DFT results

| Formula | Space group | Method | Result | experimental value |
|---|---|---|---|---|
| Eu2ZnGe2OS6 | P-421m | optB86b-vdW | lattice parameter a 9.330 angstrom; unit cell dimension c 6.099 angstrom | a = 9.397, c = 6.159 Å (powder XRD) |
| α-SeO2 | - | RPBE | lattice parameter a 9.549 angstrom; unit cell dimension c 5.336 angstrom | a = 8.353, c = 5.051 Å (tetragonal) |
| rock-salt BaTe | Fm-3m | r²SCAN+D4 | lattice parameter a 7.036 angstrom | a = 6.986 Å (NaCl type) |
| Pd(IO3)2 | Pbca | HSE06+D3 | lattice parameter a 5.750 angstrom; lattice parameter b 5.978 angstrom; unit cell dimension c 15.048 angstrom | a = 5.839, b = 6.037, c = 15.071 Å (293 K, diffraction, on the paper's own axes) |